Simulation summary

compound & symmetry & system & theory & remark & result & expt. \\
\hline
MgPd$_4$Sn$_2$ & #166 & - & r2SCAN & - & lattice parameter a 4.461 Å; unit-cell edge length c 21.88 Å; mass density 9.080 g/cm3; mean distance to the closest neighbouring atom 2.701 Å; smallest interatomic separation 2.677 Å & - \\
Y3IrPdAgIn3 & P3 & - & r2SCAN & - & lattice parameter a 7.760 Å; unit-cell edge length c 3.804 Å & - \\
In2Ga3P2Sb3 & Cm & Sn substituting for In (next to 2 P and 2 Sb), 1 in 6 & r2SCAN & - & lattice parameter a 14.10 Å; b 4.326 Å; unit-cell edge length c 10.35 Å; ⟨d⟩ from the doped site to its 4 NNs 2.725 Å; ΔV$_{atom}$/V$_{atom}$ 0.969 % & - \\
fluorite CaF$_2$ & - & Er substituting for Ca (ErCa), 1 in 8 & PBEsol & - & lattice parameter a 5.440 Å; ⟨d⟩ from the doped site to its 8 NNs 2.376 Å; ΔV$_{atom}$/V$_{atom}$ 1.059 % & - \\
NbSc$_2$Zn & #123 & Ti substituting for Nb (TiNb), 1 in 8 & r2SCAN & - & lattice parameter a 3.133 Å; unit-cell edge length c 7.957 Å; ⟨d⟩ from the doped site to its 12 NNs 3.082 Å; ΔV$_{atom}$/V$_{atom}$ 0.044 % & - \\
CFe$_3$Mg & #221 & - & PBEsol & - & lattice parameter a 3.777 Å; mass density 6.282 g/cm3; mean distance to the closest neighbouring atom 2.045 Å; mean nearest-neighbour (NN) distance of magnesium for a coordination number of 12 2.671 Å & - \\
BTeZr$_2$ & #194 & Br substituting for Te (BrTe), 12.5% Br & r2SCAN & - & lattice parameter a 3.651 Å; unit-cell edge length c 13.38 Å; ⟨d⟩ from the doped site to its 6 NNs 2.986 Å; ΔV$_{atom}$/V$_{atom}$ -0.547 % & - \\
AuHf$_2$N & #194 & In substituting for Au (InAu), 1 in 8 & r2SCAN & - & lattice parameter a 3.251 Å; unit-cell edge length c 13.96 Å; ⟨d⟩ from the doped site to its 12 NNs 3.122 Å; ΔV$_{atom}$/V$_{atom}$ 0.787 % & - \\
Cd3Zn2S2Se3 & R3m & - & HSE06 & - & lattice parameter a 4.133 Å; unit-cell edge length c 51.13 Å; mass density 5.066 g/cm3; mean distance to the closest neighbouring atom 2.488 Å; smallest interatomic separation 2.339 Å & - \\
ordered Hf$_{0.75}$Zr$_{0.25}$SSe & #10 & Te substituting for Se (TeSe) (next to 3 Hf), 1 in 8 & r²SCAN+D3(BJ) & - & lattice parameter a 6.430 Å; b 3.713 Å; unit-cell edge length c 12.36 Å; ⟨d⟩ from the doped site to its 3 NNs 2.864 Å; ΔV$_{atom}$/V$_{atom}$ 2.171 % & - \\
BaBr$_2$O$_6$ & #15 & - & HSE06 & - & lattice parameter a 12.25 Å; b 8.351 Å; unit-cell edge length c 8.436 Å & a = 13.315, b = 7.902, c = 8.58 Å (single crystal, single-crystal X-ray diffraction, on the paper's own axes) \\
Bi$_2$O$_6$SrZr & #146 & - & HSE06 & - & lattice parameter a 6.042 Å; unit-cell edge length c 15.38 Å & - \\
AuFe$_4$Ti & #216 & - & PBEsol & doubtful & lattice parameter a 6.671 Å & - \\
Zr3Mo3N4 & R32 & - & r2SCAN & - & lattice parameter a 5.298 Å; unit-cell edge length c 15.69 Å & - \\
IrMgPtTi & #119 & Ni substituting for Pt (NiPt), 1 in 8 & r2SCAN & - & lattice parameter a 4.165 Å; unit-cell edge length c 6.870 Å; ⟨d⟩ from the doped site to its 12 NNs 2.750 Å; ΔV$_{atom}$/V$_{atom}$ -0.747 % & - \\
Al$_2$Co$_2$IrPtTi$_2$ & #115 & Fe substituting for Co (FeCo) (site 2 of 2), 12.5% Fe & r2SCAN & - & lattice parameter a 4.262 Å; unit-cell edge length c 6.023 Å; ⟨d⟩ from the doped site to its 8 NNs 2.613 Å; ΔV$_{atom}$/V$_{atom}$ -0.227 % & - \\